Computed values

When unstrained Cd (P63/mmc) is measured, the volume is 21.59 Å³/atom (diffraction). hcp Cd (-4.5% biaxial strain in the (0001) plane) was studied in AM05, where its cell volume per atom equals 19.8 Å^3/atom.
SnSiGe₂ (space group P-4m2) was studied in MACE-MPA-0 (machine-learned potential), where its cell volume per atom equals 25.0 Å^3/atom.
Nb₂W₂Mo (space group I4/mmm) was studied in SCAN, where its cell volume per atom equals 16.4 Å^3/atom.
Within DFT-PBEsol, CrReO₆ (space group P4mm) is found to have a cell volume per atom of 12.7 Å^3/atom.
CsSnI2Br perovskite (space group P4/mmm) was studied in r2SCAN+D3(BJ), where its cell volume per atom equals 44.7 Å^3/atom.
GaAlO3 (space group Cm) (-0.8% biaxial strain in the (100) plane) was studied in MACE-MPA-0 (machine-learned potential), where its cell volume per atom equals 10.2 Å^3/atom.
Within DFT (LDA), Zr₂GeSiO₈ (space group I-4) (-2% uniaxial strain along [100]) is found to have a cell volume per atom of 9.8 Å^3/atom.
Li₇Mn₄IrO₁₂ (space group C2) was studied in DFT-PBEsol, where its cell volume per atom equals 8.6 Å^3/atom.
Pd₂SeTe (space group P-6m2) (-1% biaxial strain in the (11-20) plane) was studied in DFT-PBE, where its cell volume per atom equals 20.3 Å^3/atom.
Within PET-OMat-S (machine-learned potential), InGaAsSb (space group Pm) is found to have a cell volume per atom of 29.9 Å^3/atom.
Within DFT-PBE, MoTa₂VO₈ (space group Cm) (+1% biaxial strain in the (001) plane) is found to have a cell volume per atom of 13.3 Å^3/atom.
Within rev-vdW-DF2, CdCu₃S₄ (space group P4mm) is found to have a cell volume per atom of 19.1 Å^3/atom.
RuNiGeSi (space group Pm) was studied in SevenNet-0 (machine-learned potential), where its cell volume per atom equals 13.7 Å^3/atom.
Within LAK, CoPt₃GeSi₃ (space group Pm) is found to have a cell volume per atom of 14.8 Å^3/atom.
Within PET-OMat-S (machine-learned potential), Pt₂Pd₂GeSi₃ (space group Pm) (at 20 GPa) is found to have a cell volume per atom of 14.1 Å^3/atom.
K₂AuAlI₆ (space group P4/mmm) (at 2 GPa) was studied in PET-OMAD-S (machine-learned potential), where its cell volume per atom equals 34.3 Å^3/atom.